Simulation summary

formula & space group & system & theory & remark & result & observed \\
\hline
MnPS3 & C2/m & neutral Mn vacancy, 30-atom cell & DFT (LDA) & - & cell spin magnetic moment 3 Bohr magnetons; maximum atom-resolved spin moment 3.990 Bohr magnetons & - \\
monoclinic Mo2Pt2SSe4Te3 & Pm & - & MACE-MPA-0 (machine-learned potential) & doubtful: it includes the strain energy of another functional's geometry & E_form -0.27 eV/atom & - \\
monoclinic Al5GaAs2Sb4 & C2 & - & DFT (LDA) & - & mass per unit volume 4.442 g/cm3; mean distance to the closest neighbouring atom 2.551 angstrom; unit cell dimension a 5.942 angstrom; lattice constant b 17.82 angstrom; lattice constant c 5.942 angstrom; conventional unit cell angle β 90.06 deg & - \\
monoclinic PdNiGe2 & P21/m & (0 1 0) slab, 3.5 Å slab & vdW-DF & - & workfunction 4.80 eV & - \\
orthorhombic PtPdSi2 & Pmn21 & (1 0 0) slab, 3.6 Å slab & DFT-PBEsol & - & mean distance to the closest neighbouring atom 2.409 angstrom; geometric slab thickness excluding atomic radii 2.575 angstrom; separation of the closest pair of atoms 2.409 angstrom & - \\
Pt3GeSi & Cmcm & - & DFT-PBE & - & unit cell dimension a 3.273 angstrom; lattice constant b 12.40 angstrom; lattice constant c 7.811 angstrom & - \\
rock-salt ScBi & Fm-3m & (001) surface, 5.9 Å film & DFT (LDA) & doubtful: it includes the strain energy of another functional's geometry & surface energy σ 0.66 J m-2 & - \\
monoclinic YSc2N3 & C2/m & neutral vacant Y site, supercell size: 24 atoms & DFT-PBE & doubtful: the moment doesn't fit the electron count, so bands are partly filled on this k-mesh & cell spin magnetic moment 1.54 Bohr magnetons; maximum atom-resolved spin moment 0.315 Bohr magnetons & - \\
Nb3MoCrN5 & P3m1 & S substituting for N (site 3 of 5), 20% S & DFT-r2SCAN & - & electronic density of states near the Fermi level (within about 0.4 eV) 0.581 states/eV per atom & - \\
cubic boron nitride & - & (1 1 0) slab, 12.8 Å slab & DFT-PBEsol & - & ionisation energy 6.68 eV & - \\
triclinic Ge6Si & P1 & Sb-on-Ge substitution (site 1 of 12), substitution level 1/24 & DFT-PBEsol & doubtful & substitution energy 0.74 eV & - \\
marcasite-type nickel diarsenide & - & (1 0 0) slab, 9.5 Å slab & DFT-PBEsol & - & workfunction 4.78 eV & - \\
half-Heusler TaRuSb & - & Co-on-Ru substitution, substitution level 1/8 & DFT-PBEsol & doubtful & substitution energy 0.79 eV & - \\
rhombohedral CdCl2 (cadmium(II) chloride) & R-3m & 2D sheet, N = 2 layers & DFT-HSE06 & - & calculated minimum vertical band gap 4.970 eV & bulk CdCl2 (R-3m): band gap 6.4 eV (single crystal, near-normal-incidence reflectance) \\
hexagonal HfN (hafnium mononitride) & P63/mmc & (10-10) slab, 10.8 Å slab & DFT-r2SCAN & - & surface energy σ 2.22 J m-2 & - \\
wurtzite carborundum & - & (10-10) slab, H-terminated 8.0 Å slab & DFT-PBE & - & electron affinity χ 1.99 eV & - \\